orthorhombic NaAlSTe (Pmm2), arsenic at the tellurium position, 1-in-8 replacement
functional: r2SCAN meta-GGA
substitution energy: 0.55 eV

trigonal MgZnO2 (P3m1), (11-20) slab, 6.6 Å slab
functional: HSE06@PBE
IP: 7.30 eV

C54 titanium disilicide, (001) slab, 10.6 Å slab
functional: PW91
remark: doubtful: it includes the strain energy of another functional's geometry
surface energy γ: 1.81 J/m^2

tetragonal CaNi2As2 (I4/mmm), (100) slab, 6.2 Å slab
functional: DFT (PBE)
D(E) averaged from about 0.2 eV below to about 0.2 eV above EF: 0.565 states/eV per atom

tetragonal Li6CoCl8 (I4/mmm), magnesium at the lithium position, 1-in-12 replacement
functional: DFT (PBE)
total magnetization of the cell: 5 μB
max. atomic spin moment ms: 2.203 μB

ZrCoBi (F-43m), Sn substituting for Bi, 1 in 8
functional: DFT (PBEsol)
a: 6.133 angstrom
average distance from the dopant site to its 4 nearest neighbors: 2.642 angstrom
change in average atomic volume: -0.331 %

rhombohedral BiSbTe3 (R3m), free-standing 2D crystal, 3-layer
functional: vdW-DF
remark: doubtful
IP: 4.78 eV

monoclinic Mg3Cd2Be2ZnS8 (P2)
functional: DFT (PBEsol)
ΔHf: -1.02 eV per atom

orthorhombic SnPN3 (Amm2), neutral interstitial copper atom, periodic cell with 30 atoms
functional: DFT (PBE)
max. displacement of host atoms: 0.380 angstrom

MnBiSbTe4 (R3m), sheet, 1 layer
functional: r2SCAN meta-GGA
remark: doubtful: it includes the strain energy of another functional's geometry
ΔHf: -0.28 eV per atom

orthorhombic CaCl2 (Pnnm)
functional: DFT (PBEsol)
remark: doubtful: the cell's symmetry or starting geometry may have kept it from a lower structure
volumetric mass density: 2.216 g/cc
a: 6.296 angstrom
b-axis length: 6.390 angstrom
lattice constant c: 4.133 angstrom
lab value: density = 2.15 g/cm³ (given as specific gravity), a = 6.261, b = 6.429, c = 4.167 Å (298 K, X-ray powder diffraction, on the paper's own axes)

trigonal Al6P5N (P31m), neutral aluminum vacancy defect (site 1 of 3), 36-atom simulation cell, with respect to the elemental phases
functional: SevenNet-0+D3(BJ) (machine-learned potential)
energy of formation: 2.83 eV

orthorhombic Fe3CoPdNi (Amm2), (010) slab, 3.6 Å slab
functional: DFT (PBEsol)
remark: doubtful: it includes the strain energy of another functional's geometry
surface energy γ: 2.62 J/m^2

trigonal TaSiC2 (P3m1)
functional: DFT (PBEsol)
incompressibility: 215 GPa

monoclinic SnSiGe2 (Pm), arsenic at the germanium position (site 2 of 6), 16.7% As-doped
functional: LAK
D(E) averaged from about 0.4 eV below to about 0.4 eV above EF: 0.180 states/eV per atom

orthorhombic MgCdF4 (Cmmm), (100) slab, 3.5 Å slab
functional: DFT-LDA
E_vac − E_CBM: 4.14 eV

trigonal NiCuAl (P3m1)
functional: DFT (PBE)
ΔHf: -0.16 eV per atom

Al3V3N8 (Pm), neutral N vacancy (site 8 of 8), 28-atom cell
functional: DFT (PBEsol)
total magnetization of the cell: 1 μB
max. atomic spin moment ms: 0.316 μB

rhombohedral Li4TaBiV2O12 (R3)
functional: MACE-MPA-0 (machine-learned potential)
incompressibility: 95 GPa

monoclinic TiWO5 (Cc)
functional: r2SCAN meta-GGA
theoretical width of the largest electronic gap close to EF: 2.316 eV
theoretical highest occupied to lowest unoccupied eigenvalue gap: 2.316 eV

YNi, slab model of the (001) surface, thickness of about 11 Å, with substitution of the outermost Ni by Cr
functional: DFT (PBE)
D(E) averaged from about 0.2 eV below to about 0.2 eV above EF: 0.923 states/eV per atom
spin polarization near EF: -12.71 %
max. atomic spin moment ms: 3.714 μB

monoclinic Sb2STe2 (C2/m), free-standing 2D crystal, 1-layer slab
functional: PET-MAD-S 1.6 (machine-learned potential)
remark: doubtful: it includes the strain energy of another functional's geometry
ΔHf: -0.15 eV per atom

rhombohedral PbZnSe2 (R3m), free-standing 2D crystal, 1-layer slab
functional: PET-MAD-S 1.6+D3(BJ) (machine-learned potential)
ΔHf: -0.48 eV per atom

tetragonal MnFeNi2 (I-4m2), (100) slab, 7.0 Å slab
functional: DFT (PBE)
remark: not the ground state
workfunction: 4.30 eV